First-principles data

Task: estimate the PBE+D3(BJ) result for rhombohedral Sb<sub>2</sub>Se<sub>3</sub>.
Answer: atomic volume 26.3 Å3/atom
In the lab, Sb2Se3 (Pnma) shows a volume of 26.92 Å³/atom (diffraction).